Computed values

1. InAsS [P21/m]: r2SCAN+rVV10 visible light transmission (VLT) at 10 nm film thickness 25 %, −ε′/ε″ (633 nm) 0.00, reflectivity R(λ = 633 nm) 44 %, reflectivity difference ΔR between polarisations at λ = 633 nm 13 points, a* − b* -1.0
2. Au3NbTe3Se [No. 160]: r2SCAN+rVV10 formation energy per atom -0.27 eV per atom
3. ReRuOsB6 [Ama2]: r²SCAN net spin moment 0.00 Bohr magnetons per atom
4. FeInO3 [No. 62], (011) surface plane: r2SCAN+U specific surface energy 1.42 J/m²
5. Cu2Zn3(AsO4)3 [No. 2]: r2SCAN+U (remark: the magnetic order is undecided) maximum local moment m_max 0.67 μ_B, spontaneous magnetization 0.04 T, E(lowest non-FM order) − E(FM) 0.0 meV per magnetic atom
6. ordered Cd0.5Zn0.5As2 [No. 22], temperature: 600, bands: hse06, carriers: electrons, doping: 19: phonons at Γ and the response to a field (r2SCAN+rVV10) total (electronic + ionic) dielectric constant passed to AMSET 18.6, effective POP energy 15 meV
7. Mg3Al2N4 [No. 15]: the Bethe-Salpeter equation (on r2SCAN's bands) Bethe-Salpeter binding energy E_b of the first singlet exciton 0.192 eV, lowest bright exciton oscillator strength for optimally polarised light 1.2 per nm³, total oscillator strength of the lowest bright exciton 0.40 per nm³, energy of the first non-dark singlet exciton relative to the lowest singlet 0.000 meV, energy offset ΔE of the lowest optically bright exciton from the lowest singlet state 0.000 meV
8. ordered Sr0.5Ca1.5AlGeO6 [No. 160]: r2SCAN+rVV10 theoretical density 4.77 g/cc, formation energy ΔE_cp relative to the most competing phases 100 meV/atom, cohesive energy 5.66 eV per atom, Fermi-level density of states 0.39 per eV per atom
9. ordered NaIn0.5Al0.5Sn2 [No. 4]: r2SCAN+rVV10 formation energy per atom -0.18 eV per atom
10. Na2AgAuS2 [No. 12]: r2SCANh static k value 15.4
11. Sr2TiGeO6 [No. 225]: PBE0 calculated energy gap 5.23 eV
12. 2H-SiC [P63mc]: r²SCAN calculated energy gap 2.65 eV [expt.: band gap = 3.2 eV (2H)]
13. silicon telluride [No. 162], (10-13) surface plane: r2SCAN+rVV10 specific surface energy 0.26 J/m²
14. La4Tl3 [No. 139]: r²SCAN theoretical density 8.47 g/cc, formation energy ΔE_cp relative to the most competing phases 45 meV/atom, cohesive energy 3.60 eV per atom, Fermi-level density of states 0.65 per eV per atom
15. WRh2 [No. 11]: r²SCAN incompressibility 313 GPa
16. Ta5W4B2 [No. 127], (101) surface plane: r²SCAN work function 4.31 eV
17. ZnMo2O4 [No. 227]: r2SCAN+U calculated E_g (direct) 2.59 eV
18. Sc6Si10O29 [No. 2]: an optimally tuned hybrid calculated energy gap 8.14 eV
19. germanium ditelluride [No. 142], (100) surface plane: r²SCAN (remark: perhaps lowered by a distortion) specific surface energy 0.18 J/m²
20. ZnBe3O4 [No. 121]: r²SCAN theoretical density 4.10 g/cc, formation energy ΔE_cp relative to the most competing phases 83 meV/atom, cohesive energy 5.59 eV per atom
21. CrSi2-type tantalum digermanide: GGA-PBEsol atomic volume 15.8 Å^3/atom [expt.: volume = 15.79 Å³/atom (diffraction)]
22. LaGa2N3 [No. 36]: r²SCAN modulus of rigidity (G) 61 GPa, Young's modulus E 160 GPa
23. platinum(II) iodide [No. 58], temperature: 600, bands: hse06, carriers: electrons, doping: 19: r2SCAN's bands fitted to HSE06's (with spin-orbit coupling) HSE06+SOC band gap of the bands used 1.94 eV
24. InNbO3 [R-3]: r2SCANh net spin moment 0.00 Bohr magnetons per atom